silver aluminium oxide (AgAlO$_{2}$) in I-42d
functional: WC
calculated band gap: 0.61 eV
experiment: AgAlO2 (Pna21): band gap = 2.95 eV (powder)

PdNi$_{2}$Ge in P4/mmm
functional: HSE06
calculated band gap: 0.00 eV

SnCdPbS$_{3}$ in P3m1
functional: HSE03
calculated band gap: 0.72 eV

Sc$_{2}$AsTe in P6$_{3}$/mmc
functional: LDA
calculated band gap: 0.00 eV